First-principles data

With SCAN0, we obtain for Ba3In2O5Se [P4/mmm] a calculated minimum direct band gap of 2.524 eV. When C24H16 (P21) is measured, the optical gap is 2.21 eV (film, UV-vis absorption onset). With HSE06+D3(BJ), we obtain for C24H16 [P21] a calculated minimum direct band gap of 1.627 eV. With hybrid DFT (HSE06), we obtain for Cs3RbOI2 [Immm] a calculated minimum direct band gap of 1.984 eV. With DFT (PBEsol), we obtain for InAl2P2Sb [Imm2] a calculated minimum direct band gap of 0.556 eV. With hybrid DFT (HSE06), we obtain for Li2MgGe [F-43m] (same cell size and shape as Li2MgSi) a calculated minimum direct band gap of 2.123 eV. Calculations on SnCdTe2 [R3m] with HSE03 yield a calculated minimum direct band gap of 1.510 eV. Calculations on MgCdSeTe [R3m] ((10-10) biaxial strain, ε = +2%) with hybrid DFT (HSE06) yield a calculated minimum direct band gap of 1.586 eV, an elastic strain energy of 4.813 meV atom⁻¹ and an average in-plane stress (σ_xx + σ_yy)/2 (tensile > 0) of 1.306 GPa. Calculations on CS14 [R-3m] (P = 6 GPa) with r²SCAN0 yield a calculated minimum direct band gap of 4.040 eV. Experiment gives CaTiO3 (orthorhombic perovskite, Pnma) a smallest direct gap of 3.5 eV (Gamma-Gamma, approximate). With DFT (PBEsol), we obtain for CaTiO3 (calcium titanate) [P4/mbm] a calculated minimum direct band gap of 2.087 eV. As measured, C22H14 (P-1) has an optical gap of 1.84 eV (single crystal, 20 K, transmission EELS). Calculations on C22H14 (pentacene) [P-1] with vdW-DF-C09 (remark: doubtful: it relaxed to a cell whose proportions differ from the given one's by over 8%) yield a calculated minimum direct band gap of 0.250 eV. Experiment gives Lu2O2S (P-3m1) a band gap of 4.48 eV (powder, diffuse reflectance). Calculations on Lu2O2S [P-3m1] with HSEsol yield a calculated minimum direct band gap of 4.194 eV. Calculations on Ba2Ca2AsBiS [I4mm] with hybrid DFT (HSE06) yield a calculated minimum direct band gap of 1.033 eV and a directionally averaged hole effective mass (harmonic mean) of 0.286 m_e. With optB88-vdW, we obtain for GaB2As3 [Imm2] (same cell size and shape as GaB2P3) a calculated minimum direct band gap of 0.826 eV. Experiment gives AgAlSe2 (chalcopyrite, I-42d) a band gap of 2.55 eV. Calculations on AgAlSe2 (silver aluminium selenide) [Pna21] with DFT (r2SCAN) yield a calculated minimum direct band gap of 1.924 eV. Calculations on SrLiAs [P63/mmc] with hybrid DFT (HSE06) yield a calculated minimum direct band gap of 1.936 eV. Calculations on Ba2ZnO3 [Immm] (+2% uniaxial strain along [100], other dimensions held) with GW (G₀W₀@HSE06) yield a calculated minimum direct band gap of 2.307 eV. Measurements on Cu3N (Pm-3m) find a smallest direct gap of 2.21 eV (film, deposited in pure N2 at 3.5 Pa, Tauc plot). Calculations on anti-ReO3 copper(I) nitride with r²SCAN+D3(BJ)-ATM yield a calculated minimum direct band gap of 0.784 eV. Calculations on Rb2KAu3Bi2 [R-3m] (+1.5% shear strain between [0001] and [11-20]) with hybrid DFT (HSE06) yield a calculated minimum direct band gap of 1.604 eV, an elastic strain energy of -0.832 meV atom⁻¹ and a shear stress σ_s of 0.090 GPa. Calculations on PbMg2ZnTe4 [Pmm2] (on the lattice of HgMg2ZnTe4) with hybrid DFT (HSE06) yield a calculated minimum direct band gap of 1.985 eV. With DD-r²SCANH, we obtain for Sc2In3AlN6 [P3m1] a calculated minimum direct band gap of 2.666 eV. Calculations on Cd2HgZnTe4 [Cm] (+3% [001]/[010] shear strain) with WC yield a calculated minimum direct band gap of 0.319 eV. Calculations on SiCl4 (silicon tetrachloride) [I-43m] with DFT (LDA) yield a calculated minimum direct band gap of 5.558 eV. With hybrid DFT (HSE06), we obtain for Ca4Bi2O [I4/mmm] (+1.2% shear strain between [001] and [100]) a calculated minimum direct band gap of 1.812 eV, a directionally averaged hole effective mass (harmonic mean) of 0.213 m_e, an elastic strain energy of 0.328 meV atom⁻¹ and a shear stress σ_s of 0.328 GPa. Calculations on Na4UO5 [I4/m] (+0.75% axial strain in the [001] direction) with hybrid DFT (HSE06) yield a calculated minimum direct band gap of 4.176 eV. Calculations on Ge4Si7C [P3m1] (-0.75% biaxial strain in the (0001) plane) with HISS yield a calculated minimum direct band gap of 0.266 eV, an elastic strain energy of 1.576 meV atom⁻¹ and an average in-plane stress (σ_xx + σ_yy)/2 (tensile > 0) of -1.800 GPa. With mBJ, we obtain for RbNaZnS2 [C2/c] a calculated minimum direct band gap of 4.372 eV. With hybrid DFT (HSE06), we obtain for SrPbMgH6 [P3m1] (+1.2% [0001]/[1-100] shear strain) a calculated minimum direct band gap of 2.998 eV, a median of the optical transition energies of 5.385 eV, an elastic strain energy of 0.127 meV atom⁻¹ and a shear stress σ_s of 0.267 GPa. With DFT (LDA), we obtain for Sn2PtSe6 [C2/m] a calculated minimum direct band gap of 0.862 eV. With DD-r²SCANH, we obtain for C3H20N4O10 [Fmm2] a calculated minimum direct band gap of 9.364 eV. With LAK, we obtain for ordered Sc0.8Ga0.2N [I4/m] a calculated minimum direct band gap of 1.962 eV. Calculations on YLuAl2O6 [P-3m1] with hybrid DFT (HSE06) yield a calculated minimum direct band gap of 5.689 eV. Calculations on Mg2Zn2S3Te [R3m] (same cell size and shape as Mg2Cd2S3Te) with hybrid DFT (HSE06) yield a calculated minimum direct band gap of 1.088 eV.